crystal; symmetry; system; theory; remark; result; measured
Mg4YSc3Ir2; Amm2; -2.25% biaxial strain in the (010) plane; vdW-DF-cx; -; cell volume per atom 20.7 Å3/atom; -
Cd6ZnSe3Te4; R3m; -; HSEsol; -; cell volume per atom 30.4 Å3/atom; -
3R-NbS2; R3m; -0.5% biaxial strain in the (0001) plane; optB88-vdW; -; lowest zone-centre optic mode frequency (negative when imaginary) 208.8 cm⁻¹; -
Nb2WMo; F-43m; -; SCAN; -; cell volume per atom 16.6 Å3/atom; -
W8Hg; I4/mmm; at the lattice parameters of Ta8Hg; PBEsol; without LO-TO splitting; ω_max(Γ) 184 cm⁻¹; -
LaZn2Al2; P4/mmm; at the lattice parameters of SrZn2Al2; HSE06; without LO-TO splitting; ω_max(Γ) 276 cm⁻¹; -
Cs2RbAlF6; Fm-3m; -; SCAN+rVV10; -; heat of formation -3.51 eV per atom; -
AgCuAl2; I-4m2; -; PBEsol; -; "basal-plane ρλ 7.641 10⁻¹⁶ Ω m²; c-axis resistivity scaling figure of merit (ρ0λ) 9.103 10⁻¹⁶ Ω m²"; -
CsLiZnSe2; I-4m2; -; HSE06; -; calculated band gap Eg 2.99 eV; -
KAuSeS; Pmc2_1; -; r2SCAN; -; "ε∞ (isotropic average) 6.561; polarization-averaged long-wavelength refractive index 2.561"; -
β-ZrSi; Cmcm; biaxial ε∥ = +3%, (010) plane; HISS; -; calculated band gap Eg 0.00 eV; unstrained ZrSi (B27, Pnma): band gap = 0 eV (metallic, no gap)
TaIrRhZn; I-4m2; -0.75% uniaxial strain along [001]; OFR2; -; calculated band gap Eg 0.00 eV; -
GeCu2O4; Fddd; biaxial ε∥ = -1%, (110) plane; HSE06; -; "calculated smallest direct gap 3.794 eV; maximum site-projected spin moment 0.763 Bohr magnetons; energy difference ΔE with respect to the unstrained lattice 1.126 meV/atom; mean in-plane stress σ∥ (positive = tensile) -1.657 GPa"; GeCu2O4 (I41/amd): ordered moment = 0.89 μB (for Cu, roughly, at 2 K, by neutron diffraction, on a powder)
InGa2N3; I-4m2; uniaxial strain ∥ [001]: +1.5%; SCAN+rVV10; -; "energy difference ΔE with respect to the unstrained lattice 1.139 meV/atom; σ (uniaxial, tension positive) 2.215 GPa"; -
MnIn; P6/mmm; uniaxial ε_[11-20] = +2%, ε⊥ = 0; MS1; -; "density of states within about 0.2 eV of the Fermi energy 0.550 states/eV per atom; electron spin polarization in an energy window around EF -46.84 %; maximum site-projected spin moment 3.782 Bohr magnetons"; -
VFe2; Immm; -; PBEsol; doubtful; heat of formation -0.14 eV per atom; -